When NaLuO2 [I41/amd] (+0.75% biaxial strain in the (001) plane) is calculated with optB88-vdW, the theoretical band gap is 3.9 eV.

When a two-dimensional (2D) nanosheet of gallium phosphide is calculated with DFT-LDA, the theoretical band gap is 1.4 eV.

When NbMnCoAl [F-43m] (-1.5% biaxial strain in the (001) plane, other dimensions held) is calculated with PBEsol0 (remark: doubtful: the step to a band edge, which was taken from another method's bands, may not hold here), the theoretical band gap is 1.8 eV.

We ran r2SCAN meta-GGA on G-phase Ti6Ni16Ge7 (+2.4% biaxial strain in the (110) plane) and found that its theoretical band gap is 0.0 eV.

We ran PBE0 on rhombohedral Cd1 Hg1 Se1 Te1 [R3m] (on the lattice of HgZnSeTe) and found that its theoretical band gap is 1.1 eV.

When KAlMo2O8 [P-3m1] (+2.4% biaxial strain in the (0001) plane) is calculated with HSE06@PBE, the theoretical band gap is 5.6 eV.

When Mo2Se3Te [P3m1] (+1% biaxial strain in the (0001) plane) is calculated with r2SCAN meta-GGA, the theoretical band gap is 0.6 eV. In experiments on Mo2Se3Te (alloy, P63/mmc), the optical gap is 1.42 eV (1 layer, photoluminescence peak).

We ran GW (G₀W₀@LDA) on cubic perovskite potassium tantalate (+2.4% biaxial strain in the (111) plane, other dimensions held) and found that its theoretical band gap is 3.3 eV. In the lab, unstrained KTaO3 (Pm-3m) shows a band gap of 3.55 eV (295 K, spectroscopic ellipsometry).

We ran r2SCAN meta-GGA on WC-type molybdenum mononitride (+2% uniaxial strain along [1-100], other dimensions held) and found that its theoretical band gap is 0.0 eV. Measurements on unstrained MoN (phase not stated) find a band gap of 0 eV (a metal, no gap).

When tetragonal rubidium silver oxide RbAgO [I4/mmm] (-1.5% biaxial strain in the (001) plane) is calculated with HSE06@PBE, the theoretical band gap is 3.0 eV.

When trigonal Ga2 In2 S1 Se3 [P3m1] is calculated with PBE0@PBE, the theoretical band gap is 1.7 eV.

When trigonal magnesium cadmium zinc sulfide MgCd2ZnS4 [P3m1] (+1.5% biaxial strain in the (0001) plane, other dimensions held) is calculated with HSE06@PBE, the theoretical band gap is 2.6 eV.